Crystal; Space group; System; Method; Remark; Result; experimental value
SrSnS₃; Cmcm; Sb_S (5-fold site), 1 in 18; HSE06; -; "calculated widest gap near the Fermi level 0.668 eV; calculated gap between filled and empty levels 0.668 eV; net spin moment of the cell 1 μB; largest spin moment on one atom 0.424 μB"; -
distrontium stannate; Cmce; -; rMGGAC; -; "calculated widest gap near the Fermi level 4.095 eV; calculated gap between filled and empty levels 4.095 eV"; optical gap = 4.6 eV (roughly, at an unstated temperature, by optical absorption)
YSc3In2N6; Pm; -; HSE06; -; "calculated widest gap near the Fermi level 2.277 eV; calculated gap between filled and empty levels 2.277 eV"; -
aluminium nitride; Fm3̄m; Ag_Al, 1 in 27; PBEsol; doubtful: the moment doesn't fit the electron count, so bands are partly filled on this k-mesh; "calculated widest gap near the Fermi level 3.280 eV; calculated gap between filled and empty levels 0.000 eV"; undoped AlN (wurtzite, P63mc): band gap = 6.2 eV (298 K)
ScSbSeTe₂; P1; neutral V_Sc (site 3 of 3), 30-atom cell; HSE06+D3(BJ); doubtful: the cell, or its vacuum, may be too small for this result; calculated widest gap near the Fermi level 0.741 eV; -
barium carbonate; Imm2; N_O (4-fold site), 1 in 18; HSE06; doubtful; calculated widest gap near the Fermi level 3.471 eV; -
Hg₂Zn₅Se₂Te₅; P1; Al_Hg (next to 4 Te), 1 in 4; BLYP; -; "calculated widest gap near the Fermi level 0.338 eV; calculated gap between filled and empty levels 0.000 eV"; -
Pb₂CdSe₂Te; P3̄m1; neutral V_Cd, 24-atom cell; PBEsol; -; "calculated widest gap near the Fermi level 0.413 eV; calculated gap between filled and empty levels 0.000 eV"; -